DFT results

cubic ZrC by LDA -> cell volume per atom 12.4 Å3/atom [experimental value: volume = 12.98 Å³/atom (298 K, diffraction)]
3C-Ag by LDA -> D(E) averaged from about 0.4 eV below to about 0.4 eV above E_F 0.280 states/eV per atom
fcc Ir by r2SCAN -> elastic Debye temperature θ_D 448.0 K [experimental value: Debye temperature = 425 K (fcc, 0 K)]
CaF2 (Fm-3m), at 2 GPa by PBEsol -> frequency of the lowest Γ-point optical mode (negative values denote imaginary frequencies) 268.1 cm⁻¹, direction-averaged lattice contribution to the thermal conductivity at 300 K 11.69 W/m-K, lattice thermal conductivity (κ_xx + κ_yy + κ_zz)/3 at 300 K with one isotope per element 11.76 W/m-K [experimental value: CaF2 (cubic, Fm-3m) at ambient pressure: thermal conductivity = 9.71 W/(m K) (single crystal, 309 K)]